Hf$_{2}$Zr$_{3}$N$_{5}$ (hafnium zirconium nitride) (R-3m) by PET-OMat-S (machine-learned potential) => E$_{f}$ -1.8 eV/atom
LaCrGe$_{3}$ (lanthanum chromium germanide) (P6$_{3}$/mmc) by GGA-PBEsol => density of states within about 0.2 eV of the Fermi energy 0.349 states/eV per atom, DOS spin polarization near E$_{F}$ -57.49 %, maximum local spin moment 1.403 μ_B; vs observed: ordered moment 1.4 μB (hexagonal perovskite, for Cr, 5 K, neutron powder diffraction)
2H ε-GaSe by PBE+D3 => calculated lowest direct bandgap 0.679 eV; vs observed: smallest direct gap 2.03 eV (ε, single crystal, 300 K, from excitonic lineshape fit to absorption edge, E perpendicular to c, optical absorption)
V$_{3}$NO$_{7}$ (R3m) by PBE+U => E$_{f}$ -1.8 eV/atom
CsLaSn2S6 (P4/mmm) by GGA-PBE => density of states within about 0.2 eV of the Fermi energy 0.167 states/eV per atom
TaH$_{2}$ (tantalum hydride) (Fm-3m) by r²SCAN => volume per atom 8 Å3/atom
SnGe$_{3}$Se$_{4}$ (P-1) by rev-vdW-DF2 => E$_{f}$ -0.3 eV/atom
Zr-Pd-Zn compound Zr$_{2}$Pd$_{5}$Zn$_{5}$ (Cm), ε$_{biax}$ = +0.8% in the (001) plane by GGA-PBE => volume per atom 17 Å3/atom
RuPtGeSi (Pm) by SevenNet-l3i5 (machine-learned potential) => lowest zone-center optical phonon frequency (negative if imaginary) 54.33 cm^-1
ZrRu$_{2}$N$_{3}$ (zirconium ruthenium nitride) (P-3m1) by GGA-PBEsol => ρ$_{calc}$ 9.228 g/cc, mean nearest-neighbor separation 2.137 Å, cell length a 3.241 Å, cell length c 6.635 Å, average Ru-site bond length (6 nearest neighbors) 2.136 Å
BeCd$_{2}$Te$_{3}$ (beryllium cadmium telluride) (P3m1) by GGA-PBEsol => lowest zone-center optical phonon frequency (negative if imaginary) 25.98 cm^-1
WSSe, sheet by r²SCAN (remark: doubtful) => ionisation energy 6.0 eV
BaSrOS (R3m) by HSE06@PBE => calculated lowest direct bandgap 3.661 eV
Co-Ga compound CoGa (Pm-3m), lattice parameters set to RuGa values by GGA-PBE => mean nearest-neighbor separation 2.624 Å, average Co-site bond length (8 nearest neighbors) 2.624 Å
Pt$_{8}$GeSi$_{7}$ (Cm) by MACE-MPA-0 (machine-learned potential) => E$_{f}$ -0.7 eV/atom
Li$_{2}$TaNbO$_{6}$ (lithium tantalum niobium oxide) (R3) by PET-MAD-S 1.6 (machine-learned potential) => volume per atom 11 Å3/atom